RbSe₂Tb in No. 166, based on the r²SCAN-rVV10 crystal structure | G0W0@HSE06 (remark: 4f levels left out) | calculated energy gap 3.7 eV
lacunar spinel GaSe₈V₄ in No. 216 | optB86b-vdW | calculated energy gap 0.0 eV [experimental value: band gap 0.17 eV (cubic lacunar spinel, single crystal, 300 K, infrared reflectivity)]
Ba₂O₈V₂Zn in No. 14, at the r2SCAN geometry | DD-RSH-CAM with spin-orbit coupling | calculated energy gap 7.1 eV
NbS2Cl2 in C2/m, on the r2SCAN+rVV10 structure | G0W0@r²SCAN | calculated energy gap 2.8 eV [experimental value: band gap 1.89 eV (single crystal, 298 K, indirect, optical absorption)]
thortveitite-type manganese pyrophosphate in No. 12 | PBE+U | calculated energy gap 4.0 eV
Ba₃ClO₁₀P₃ in No. 29 | PBE+D3 | calculated energy gap 5.4 eV
molybdenum diiodide (MoI₂) in No. 64 | HSE06, corrected for spin-orbit coupling (remark: it relaxed far from the starting structure) | calculated energy gap 2.5 eV
B₃Cd₄O₁₀Y in No. 8 | r²SCANh | calculated energy gap 3.5 eV
potassium fluoride (KF) in No. 225 | PBE0 | calculated energy gap 8.9 eV [experimental value: band gap 10.8 eV (rock salt, mostly low-temperature values)]
schafarzikite (FeO₄Sb₂) | r²SCANh | calculated energy gap 1.3 eV
KNb3O8 in Cmcm, on the r2SCAN structure | CAM-B3LYP | calculated energy gap 7.3 eV [experimental value: optical gap 3.06 eV (solid-state synthesis, photocatalyst powder)]
BaGa₂O₈Si₂ in No. 15 | r²SCAN+D4 | calculated energy gap 4.8 eV